Simulation summary

| crystal | symmetry | case | experimental value | method | result |
|---|---|---|---|---|---|
| ilmenite-type zinc metastannate | - | - | a = 5.284, c = 14.091 Å (ilmenite, powder X-ray diffraction) | DFT (r2SCAN) | unit cell dimension a 5.310 angstrom; c-axis length 14.07 angstrom; calculated density 6.727 g cm⁻³; ⟨dNN⟩ 2.035 angstrom; minimum nearest-neighbour distance 2.032 angstrom |
| hexagonal gadolinia | No. 164 | Na_Gd, x_Na = 16.7% | undoped Gd2O3 (Ia-3): band gap 5.4 eV (at an unstated temperature) | hybrid DFT (HSE06) | calculated maximum bandgap in the neighbourhood of the Fermi energy 4.720 eV; calculated E_gap (HOMO-LUMO) 0.000 eV; net spin magnetisation per cell 33 μ_B; max. atomic spin moment ms 6.849 μ_B |